Calculated properties

C3 Hf1 Nb1 W1 (P3m1, #156) by GGA-PBEsol => volume 11.1 Å³ per atom
Al2 Ni8 P1 (Immm, #71) by GGA-PBEsol => volume 11.1 Å³ per atom
COS (carbonyl sulphide) (R3m, #160) by PET-OMat-S+D3(BJ) (machine-learned potential) => volume 21.3 Å³ per atom
Al3 As2 In1 N2 (Cm, #8), pressure: 3 GPa by MACE-MPA-0 (machine-learned potential) (remark: doubtful: it relaxed to a cell whose proportions differ from the given one's by over 8%) => volume 16.6 Å³ per atom
B8 aluminium arsenide by mBEEF => volume 17.8 Å³ per atom [lab value: AlAs (F-43m): volume = 22.67 Å³/atom (diffraction)]
Ba2Sr4TiO8 (I4/mmm) by rigid-ion Morse (force field) => volume 18.4 Å³ per atom
Ba1 Pt4 Sm1 (F-43m, #216) by GGA-PBEsol => volume 19.6 Å³ per atom
Cu7 Zn1 (Fm-3m, #225) by GFN1-xTB (tight binding) => volume 14.4 Å³ per atom
Al2 Co1 Pt1 (P2₁, #4), ε_[100] = +0.75%, uniaxial by GGA-PBEsol => volume 13.3 Å³ per atom
ordered Sn₀.₅Ge₀.₅Se (Pm, #6), ε_[010] = +0.75%, uniaxial by rev-vdW-DF2 => volume 25.6 Å³ per atom
Cd4 S2 Se1 Te1 (P3m1, #156), ε_[0001] = -3%, uniaxial by r²SCAN => volume 28.3 Å³ per atom
In2 Lu1 Ni1 (Cmcm, #63), -1.2% isotropic strain within the (001) plane by PET-MAD-S 1.6 (machine-learned potential) => volume 19.4 Å³ per atom